First-principles data

AgCu4Al3 (11-20) surface (P3m1), 4.1-Å-thick slab by SevenNet-0 (machine-learned potential) => surface energy per unit area 1.07 J m-2
GaAl3PAs3 (P3m1), neutral point defect As_{Ga}, relative to the pure elements, supercell of 32 atoms by HSE (remark: doubtful: it includes the strain energy of another functional's geometry) => formation energy E_f 2.42 eV
α-V2O5 (Pmmn) by PET-OMAD-S+D3(BJ) (machine-learned potential) (remark: doubtful: it relaxed to a cell whose proportions differ from the given one's by over 8%) => average volume per atom 12.1 Å^3/atom; vs experimental value: volume 12.80 Å³/atom (292 K, diffraction)
TiRh4Zn2Ge (P4/mmm), Pb substituting for Ge, 1 in 4 by HSE => electronic DOS in a window of about ±0.4 eV centered on the Fermi energy 0.245 states/eV per atom
Sc3Pd2In3 (P-62m), neutral point defect V_{Pd}, relative to the pure elements, supercell of 24 atoms by r²SCAN+SOC => formation energy E_f 2.07 eV
pyrite-type FeTe2 (001) surface, 9.3-Å-thick slab by HISS (remark: doubtful: this k-mesh is coarse for a metal) => ionisation energy 5.98 eV
Y2SSe2 (Immm), neutral S-on-Se antisite, 35-atom cell, from the pure elements by AM05 (remark: doubtful: it includes the strain energy of another functional's geometry) => formation energy E_f -0.24 eV
AgZnPS4 (I-4) by GAM => direction-averaged optical dielectric constant 5.222, polarization-averaged long-wavelength refractive index 2.285, birefringence n_∥ − n_⊥ relative to the optic axis 0.020
CsCdInP2 (C2/m) by PBEsol+D3(BJ) => theoretical widest band gap in the vicinity of the Fermi level 0.589 eV, theoretical HOMO-LUMO energy gap ΔE_HL 0.589 eV
Y2Fe3Al (R-3m), neutral point defect V_{Y}, 24-atom supercell by GGA-PBEsol => electronic DOS in a window of about ±0.4 eV centered on the Fermi energy 0.960 states/eV per atom, spin polarization ratio near the Fermi energy -30.21 %, highest spin moment of any atom 1.830 Bohr magnetons
TaNi4Cu (F-43m), neutral point defect V_{Cu}, 24-atom supercell by GGA-PBEsol => electronic DOS in a window of about ±0.4 eV centered on the Fermi energy 0.730 states/eV per atom
Na4TlI5 (Immm) by HSE => unit cell dimension a 4.640 angstrom, cell parameter along the b axis 6.717 angstrom, c-axis length 23.50 angstrom
Ca3Cu2O4Br2 (I4/mmm), neutral point defect Ca_{i}, 33-atom supercell by HSE06+D3(BJ) => electronic DOS in a window of about ±0.4 eV centered on the Fermi energy 0.082 states/eV per atom
Yb3Si5 (P31m), point defect Ga_{Si} (3-fold site), 1-in-15 replacement by BEEF-vdW => electronic DOS in a window of about ±0.4 eV centered on the Fermi energy 0.392 states/eV per atom
Ba2Pt (11-20) surface (R-3m), 9.0-Å-thick slab by r²SCAN => WF 2.27 eV
ScRuCoP2 (I-4m2), (100) surface, 5.7 Å film by MACE-MPA-0 (machine-learned potential) => surface energy per unit area 1.59 J m-2
Ca2PtPdSn4 (Amm2) by HSE => electronic DOS in a window of about ±0.4 eV centered on the Fermi energy 0.278 states/eV per atom
ZrIr2In (I4/mmm) by HSE => electronic DOS in a window of about ±0.4 eV centered on the Fermi energy 0.185 states/eV per atom
Ca3Fe3Si2SbO14 (P321) by r²SCAN (remark: not the ground state) => highest spin moment of any atom 3.912 Bohr magnetons
BaZn2Al2Ga3 (Cm) by WC => electronic DOS in a window of about ±0.4 eV centered on the Fermi energy 0.284 states/eV per atom
Rb2PdH2 (I4/mmm) by GGA-PBEsol => elastic-constant Debye temperature T_D 166.9 K
Y2AgSn (P4/mmm), neutral point defect V_{Sn}, 32-atom supercell by GGA-PBEsol => electronic DOS in a window of about ±0.4 eV centered on the Fermi energy 0.876 states/eV per atom
SrPd2Zn (C2/m), neutral Sr vacancy (20-fold site), 36-atom cell by r²SCAN => average nearest-neighbor outward relaxation at the defect site -0.063 angstrom, largest displacement magnitude among host-lattice atoms 0.753 angstrom
WMoS4 (P-6m2) by HSE06+D3(BJ) => theoretical widest band gap in the vicinity of the Fermi level 1.319 eV, theoretical HOMO-LUMO energy gap ΔE_HL 1.319 eV; vs experimental value: WMoS4 (alloy, P63/mmc): band gap 1.4 eV (photoluminescence at ambient conditions)
W2Ru5Co (Amm2) by HSEsol => electronic DOS in a window of about ±0.4 eV centered on the Fermi energy 0.617 states/eV per atom
Cd2BiAsO6 (Cmc2_1) by GGA-PBEsol => theoretical widest band gap in the vicinity of the Fermi level 2.140 eV, theoretical HOMO-LUMO energy gap ΔE_HL 2.140 eV
rhombohedral BiAlO3 (R3c), point defect Li_{Bi}, 1-in-8 replacement by r²SCAN-L (remark: doubtful: it includes the strain energy of another functional's geometry) => energy of substitution 1.57 eV
AuCu5 (P-62m), (10-10) surface, 7.8 Å film by HSE (remark: doubtful) => electronic DOS in a window of about ±0.2 eV centered on the Fermi energy 0.325 states/eV per atom
NbGeTe4 (Cmc2_1), two-dimensional crystal, 1-layer by HSE06+D3(BJ) => theoretical band gap 0.00 eV
RbTlZn2Sb2 (P-3m1), neutral Zn vacancy, 24-atom cell by r²SCAN (remark: doubtful: the moment doesn't fit the electron count, so bands are partly filled on this k-mesh) => theoretical widest band gap in the vicinity of the Fermi level 0.426 eV, theoretical HOMO-LUMO energy gap ΔE_HL 0.000 eV
IrRuRh3Pt2 (Cm) by BEEF-vdW => average volume per atom 14.7 Å^3/atom
B2 CoGa, point defect Pb_{Ga}, 1-in-16 replacement by GGA-PBEsol => energy of substitution 2.98 eV